{"compound": "CdSnO2", "space_group": "P4mm", "system": "at a pressure of 1.5 GPa", "method": "r2SCAN+rVV10", "calculated min. direct gap [eV]": 1.255}
{"compound": "Ruddlesden-Popper Sr2TiO4", "method": "GW (G₀W₀@PBEsol)", "calculated min. direct gap [eV]": 4.134}
{"compound": "ordered PbS0.75Te0.25", "space_group": "Cm", "method": "DFT-PBEsol", "calculated min. direct gap [eV]": 0.935}
{"compound": "TiSO5", "space_group": "Pnma", "method": "PBE0", "calculated min. direct gap [eV]": 4.324}
{"compound": "Ga4Al2P5As", "space_group": "Cm", "system": "+1% (001) biaxial strain", "method": "HSE06@PBE", "calculated min. direct gap [eV]": 2.079}
{"compound": "BiGaO3", "space_group": "R3c", "system": "-2.25% (0001) biaxial strain, out-of-plane dimension fixed", "method": "DFT (LDA)", "calculated min. direct gap [eV]": 3.184}
{"compound": "zinc-blende InP", "space_group": "F-43m", "system": "-4.5% (001) biaxial strain", "method": "SCAN", "calculated min. direct gap [eV]": 1.023, "observed": "unstrained InP (zincblende, F-43m): band gap = 1.42 eV (direct)"}
{"compound": "CaMgCd2Cl8", "space_group": "P2/m", "system": "under +1.12% shear between [010] and [100]", "method": "HSE06@PBE", "calculated min. direct gap [eV]": 5.132}
{"compound": "CdZnSn2O6", "space_group": "R3", "method": "GW (G₀W₀@PBE)", "calculated min. direct gap [eV]": 2.668}
{"compound": "Ga4Se3S", "space_group": "P3m1", "system": "-1% uniaxial strain along [1-100]", "method": "HSE06@PBE", "calculated min. direct gap [eV]": 1.725}
{"compound": "Si3GeSn2", "space_group": "I-4m2", "system": "at a pressure of 2 GPa", "method": "GW (G₀W₀@PBE)", "calculated min. direct gap [eV]": 0.775}
{"compound": "ordered In0.75Ga0.25Se", "space_group": "P3m1", "system": "-2% (0001) biaxial strain", "method": "PBE+D3(BJ)", "calculated min. direct gap [eV]": 0.672}
{"compound": "GaAl2As2Sb", "space_group": "P3m1", "method": "HSE03", "calculated min. direct gap [eV]": 0.689}
{"compound": "SnCO4", "space_group": "C2", "system": "at a pressure of 7.5 GPa", "method": "DFT-HSE06", "calculated min. direct gap [eV]": 2.873}
{"compound": "KBiZr2O6", "space_group": "Fm-3m", "method": "HSEsol", "calculated min. direct gap [eV]": 1.913}
{"compound": "MoSeTe", "space_group": "P-6m2", "system": "-1% (0001) biaxial strain", "method": "optB88-vdW", "calculated min. direct gap [eV]": 0.648}
{"compound": "2H-GaP", "system": "uniaxial [11-20] strain of +1%, laterally clamped", "method": "HSE06@PBE", "calculated min. direct gap [eV]": 2.045, "observed": "GaP (P63mc): band gap = 2.19 eV (nanostructure, film, 10 K, photoluminescence excitation)"}
{"compound": "InGa2AlO6", "space_group": "Cm", "system": "+2% (010) biaxial strain", "method": "HSE06@PBE", "calculated min. direct gap [eV]": 3.478}
{"compound": "Rb5AuSe3", "space_group": "P-62m", "method": "r2SCAN0", "calculated min. direct gap [eV]": 2.310}
{"compound": "rhombohedral RbGeI3", "space_group": "R3m", "system": "-1.5% biaxial strain in the (10-10) plane", "method": "HSEsol", "calculated min. direct gap [eV]": 0.368}
{"compound": "Zn3S2Se", "space_group": "Imm2", "method": "DFT-PBEsol", "calculated min. direct gap [eV]": 1.696}
{"compound": "BiTeCl", "space_group": "P6_3mc", "system": "uniaxial strain ∥ [0001]: +1.5%", "method": "GW (G₀W₀@PBE)", "calculated min. direct gap [eV]": 1.953, "observed": "unstrained BiTeCl (polar hexagonal layered, P63mc): band gap = 0.7 eV (optical spectroscopy)"}
{"compound": "Pb3HfTi2O9", "space_group": "Cmmm", "method": "DFT-PBE", "calculated min. direct gap [eV]": 2.131}
{"compound": "orthorhombic CaTiO3", "system": "uniaxial strain ∥ [001]: +0.5%", "method": "r2SCAN0", "calculated min. direct gap [eV]": 4.942, "observed": "unstrained CaTiO3 (orthorhombic perovskite, Pnma): smallest direct gap = 3.5 eV (Gamma-Gamma, approximate)"}